DFT results

- monoclinic TiO: DFT-r2SCAN a 9.320 Å, unit-cell edge length b 4.136 Å, cell length c 5.844 Å, mass per unit volume 4.933 g/cc, avg. NN distance r$_{NN}$ 2.043 Å, conventional unit cell angle β 107.4 deg [experiment: a = 9.342 Å (polycrystal, powder XRD, on the paper's own axes), density = 4.93 g/cm³ (α, monoclinic, theoretical density)]
- USb$_{2}$ (P4/nmm, tetragonal): DFT-PBEsol a 4.254 Å, cell length c 8.510 Å [experiment: a = 4.272, c = 8.759 Å (tetragonal)]
- Co$_{2}$NiCu$_{3}$ (P3m1, trigonal), iron-on-copper substitution (Fe$_{Cu}$) (site 1 of 6), 5.56% Fe doping: DFT-r2SCAN a 2.484 Å, cell length c 24.91 Å, avg. dopant–NN distance (12 neighbors) 2.513 Å, volumetric strain based on volume per atom -0.021 %
- CdHg$_{6}$Te$_{7}$ (Cm, monoclinic): DFT-r2SCAN a 8.054 Å, unit-cell edge length b 4.650 Å, cell length c 26.67 Å